{"compound": "AlGaPSb", "space_group": "Pmc2_1", "method": "PET-OMat-S (machine-learned potential)", "B0 [GPa]": 59}
{"compound": "intermetallic MnCo4Pd", "space_group": "P3m1", "method": "r2SCAN", "D(E) averaged from about 0.2 eV below to about 0.2 eV above EF [states/eV per atom]": 0.596, "DOS spin polarization near EF [%]": -56.31, "largest local magnetic moment (spin contribution) [μ_B]": 3.483}
{"compound": "potassium copper gold iodide K2CuAuI6", "space_group": "I4/mmm", "method": "AM05", "remark": "doubtful: the result may have an error that comes from the set-up or the analysis", "optical reflectivity at a wavelength of 589 nm [%]": 12.72}
{"compound": "intermetallic Cd2LaNi", "space_group": "Cmcm", "method": "BEEF-vdW", "mean atomic volume [A^3/atom]": 22.8}
{"compound": "gallium indium aluminum nitride GaInAl2N4", "space_group": "C2/m", "system": "under uniaxial strain of -0.75% in the [001] direction", "method": "r2SCAN", "E(ε) − E(0) [meV/atom]": 0.719, "uniaxial stress (+ tensile, − compressive) [GPa]": -2.909}
{"compound": "Ba4Si2N4Br2ICl", "space_group": "P1", "system": "same cell size and shape as Ba4C2N4Br2ICl", "method": "HSE06", "mean NN distance [Å]": 2.294, "average of the 2 shortest interatomic distances from the Si site [Å]": 1.598}
{"compound": "strontium lanthanum tin oxide Sr2LaSnO", "space_group": "P4/mmm", "method": "PBEsol+U", "mean atomic volume [A^3/atom]": 25.7}
{"compound": "intermetallic Ru2NiAl2", "space_group": "I4mm", "method": "MACE-MPA-0 (machine-learned potential)", "mean atomic volume [A^3/atom]": 13.0}
{"compound": "Mo2W2SeTe7", "space_group": "P3m1", "method": "r²SCAN+rVV10", "remark": "doubtful: it includes the strain energy of another functional's geometry", "formation energy per atom [eV atom⁻¹]": -0.23}
{"compound": "zirconium tin platinum sulfide ZrSnPt2S8", "space_group": "C2/m", "system": "same cell size and shape as TiSnPt2S8", "method": "PBEsol", "computed lowest direct band-gap energy E_dir [eV]": 0.709}
{"compound": "2H-cesium nickel fluoride", "system": "ferromagnetic (0001) planes stacked antiferromagnetically", "method": "HSE06", "remark": "doubtful: it includes the strain energy of another functional's geometry", "ΔE relative to the ferromagnetic (FM) start [meV per Ni atom]": 5.44}
{"compound": "thallium ytterbium fluoride TlYbF3", "space_group": "Pm-3m", "method": "HSE06", "remark": "4f levels left out", "computed band-gap energy [eV]": 5.65}
{"compound": "beta-silver gallium oxide", "system": "biaxially strained by +0.5% in the (100) plane", "method": "r2SCAN", "50th-percentile optical transition energy [eV]": 6.680, "E(ε) − E(0) [meV/atom]": 0.261, "direction-averaged in-plane stress σip (positive for tension) [GPa]": 0.671}
{"compound": "intermetallic Pt4Co4Ga", "space_group": "I4/mmm", "method": "r2SCAN", "calculated density [g/cm^3]": 14.98, "mean NN distance [Å]": 2.552, "lattice parameter along the a axis [Å]": 7.932, "cell parameter along the c axis [Å]": 3.827, "average of the 12 shortest interatomic distances from the Co site [Å]": 2.648}
{"compound": "VNbTi2O8F2", "space_group": "Cm", "method": "HSE06", "average of the 8 shortest interatomic distances from the Ti site [Å]": 2.296}
{"compound": "CoUPbBaO6", "space_group": "P4/nmm", "method": "PBEsol+SOC", "remark": "doubtful", "computed band-gap energy [eV]": 0.00}
{"compound": "hafnium cobalt carbide HfCoC2", "space_group": "P4/nmm", "method": "MACE-MPA-0 (machine-learned potential)", "formation energy per atom [eV atom⁻¹]": -0.34}
{"compound": "barium lanthanum iron oxide BaLaFe2O6", "space_group": "P4/mmm", "method": "PBEsol", "net magnetization [μ_B/atom]": 0.67}
{"compound": "intermetallic Mn13Sn3", "space_group": "Pm-3m", "method": "PET-OMat-S (machine-learned potential)", "longitudinal sound speed in the polycrystalline material [km s⁻¹]": 4.451, "transverse acoustic velocity vT in polycrystalline form [km s⁻¹]": 2.955, "Debye temperature from elastic constants [K]": 407.5}
{"compound": "intermetallic Cd6LaSc", "space_group": "P4/mmm", "method": "HSE06", "D(E) averaged from about 0.2 eV below to about 0.2 eV above EF [states/eV per atom]": 0.312}
{"compound": "iron antimonate (FeSbO4)", "space_group": "I4_1md", "system": "biaxially strained by -1.2% in the (001) plane", "method": "PBEsol", "mean atomic volume [A^3/atom]": 10.8}
{"compound": "In2Ga5PAs6", "space_group": "R3m", "method": "PBEsol", "mean atomic volume [A^3/atom]": 23.8}
{"compound": "perfluoropentacene (C22F14)", "space_group": "C2/m", "system": "pressure: 4 GPa", "lab value": "C22F14 (P21/c): band gap = 2.5 eV (film, 10 nm)", "method": "r²SCAN+D3(BJ)", "computed lowest direct band-gap energy E_dir [eV]": 2.306}
{"compound": "TiTe2", "space_group": "P63mc", "lab value": "TiTe2 (P-3m1): density = 6.28 g/cm³", "method": "r²SCAN+rVV10", "lattice parameter along the a axis [Å]": 3.778, "cell parameter along the c axis [Å]": 13.57, "calculated density [g/cm^3]": 6.000, "mean NN distance [Å]": 2.769}